Computed values

At the r2SCAN level, fluorite-type LuH2 (space group Fm-3m) (+1.5% biaxial strain in the (110) plane, other dimensions held) shows a lowest zone-center optical phonon frequency (negative if imaginary) of 919.8 cm-1.
At the revPBE level, Ni3Te2 (space group P2_1/m) (+1% biaxial strain in the (001) plane) shows a N(E) within ~0.2 eV of E_F of 1.007 states/eV per atom, an E_strained − E_unstrained of 1.377 meV/atom and a mean in-plane normal stress in the tension-positive convention of 1.196 GPa.
At the PET-OMAD-S (machine-learned potential) level, TiPbO3 (space group Amm2) shows a structural energy difference relative to the R3m form of -0.52 meV/atom.
At the PBE level, Co3Fe5Er4 (space group P-6m2) shows a formation energy per atom of -0.16 eV/atom.
According to PW91, LiMgPt4 (space group P-6) (+3.6% biaxial strain in the (0001) plane, other dimensions held) has a N(E) within ~0.2 eV of E_F of 0.569 states/eV per atom, an E_strained − E_unstrained of 42.43 meV/atom and a mean in-plane normal stress in the tension-positive convention of 11.13 GPa.
At the PBEsol level, ordered Hf0.25Zr0.75C (space group P4/mmm) (-0.5% biaxial strain in the (001) plane) shows a volume of 12.5 Å³/atom.
At the LDA level, In3Al3N4Sb2 (space group P3m1) shows a formation energy per atom of -0.25 eV/atom.
At the CHGNet 0.3.0 (machine-learned potential) level, In3GaN4 (space group Pm) (+3.6% shear strain between [010] and [100]) shows an E_strained − E_unstrained of 1.696 meV/atom and a shearing stress of 0.985 GPa.
At the PBEsol level, PdNiSi2 (space group P2_1) shows a N(E) within ~0.2 eV of E_F of 0.301 states/eV per atom.
At the SevenNet-l3i5 (machine-learned potential) level, Sn2In2Cu (space group C2/c) (-0.5% biaxial strain in the (100) plane) shows a volume of 24.2 Å³/atom.
At the PET-OMAD-S (machine-learned potential) level, rhombohedral Bi (space group R-3m) shows a volume of 34.4 Å³/atom. In the lab, it shows a volume of 35.39 Å³/atom (diffraction).
According to vdW-DF2, ScAl2N3 (space group P3m1) (+1.5% uniaxial strain along [1-100]) has a directional harmonic mean hole mass ⟨1/m_h*⟩⁻¹ of 2.228 mₑ.